Simulation summary

Calculations on AgPb4O4Cl (space group P4/n) (-2.25% biaxial strain in the (001) plane) with rev-vdW-DF2 yield a volume of 20.7 Å³/atom. Experimentally, unstrained AgPb4O4Cl (P4/n) has a volume of 21.02 Å³/atom (diffraction). Calculations on SrZrPd4Ga4 (space group No. 99) (-3% biaxial strain in the (001) plane) with PBE yield a density of states within about 0.2 eV of the Fermi level of 0.592 states/eV per atom, an energy relative to the unstrained cell of 9.305 meV/atom and a mean in-plane stress, positive in tension of -2.723 GPa. Calculations on a 2D form of TaSnS4 with PBEsol yield a lattice constant a of 3.499 Å, a lattice constant b of 6.427 Å, a mean distance to the nearest neighbour of 2.479 Å, a height between the outermost atoms of 2.880 Å, a shortest distance from S to its first shell of neighbours of 2.448 Å and a longest distance from S to its first shell of neighbours of 2.629 Å. With PET-MAD-S 1.6+D3(BJ) (machine-learned potential), we obtain for HfZrGeSiO8 (space group No. 82) (+1.5% uniaxial strain along [100]) a volume of 10.1 Å³/atom. With HSE06, we obtain for Mn2AsCl (space group No. 8) (on the lattice of Mn2PCl) a magnetic moment of 0.00 μB/atom. Calculations on BaSrZr2O6 (space group P4/mmm) with GW (G0W0@PBE) yield a calculated smallest direct gap of 4.946 eV. Calculations on LaLuAl2O6 (space group No. 121) (+2% biaxial strain in the (001) plane) with PBE yield an electron effective mass of 0.80 m_e. With Tersoff (force field), we obtain for germanium-III (+2.4% uniaxial strain along [110], other dimensions held) a lowest optical phonon at the zone centre (negative if imaginary) of 55.31 cm⁻¹. Calculations on ordered In1.5Ga0.5O3 (space group No. 146) with HSE06 yield a calculated band gap of 2.99 eV. Calculations on Pt3Fe (space group P4/mmm) with MACE-MPA-0 (machine-learned potential) yield a volume of 15.0 Å³/atom. In experiments on Pt3Fe (Pm-3m), the volume is 14.42 Å³/atom (diffraction). With SevenNet-l3i5 (machine-learned potential), we obtain for InAlO3 (space group R-3c) (remark: without LO-TO splitting) a highest zone-center phonon of 697 cm-1. With PBEsol, we obtain for GdPd3B (space group No. 221) a volume of 15.6 Å³/atom. In experiments on it, the volume is 14.25 Å³/atom (diffraction). With SCAN, we obtain for Ga2AsBi (space group No. 115) a density of states within about 0.2 eV of the Fermi level of 0.397 states/eV per atom and a mean Fermi velocity of 10.25 10⁵ m/s. With HSE06@PBE, we obtain for tin(IV) oxide (SnO2) (space group No. 70) a calculated smallest direct gap of 3.740 eV. When SnO2 (P42/mnm) is measured, the band gap is 3.6 eV (n-type). With PBE, we obtain for YIn2N3 (space group No. 71) a density of 7.314 g/cm³, a mean distance to the nearest neighbour of 2.352 Å, a lattice constant a of 3.384 Å, a lattice constant b of 4.858 Å, a lattice constant c of 9.960 Å and a mean distance from the In site to its 6 nearest neighbours of 2.381 Å. Calculations on a 2D form of diantimony tritelluride (Sb2Te3) (+1% biaxial strain in its plane) with HSE06 yield an electron affinity of 4.46 eV.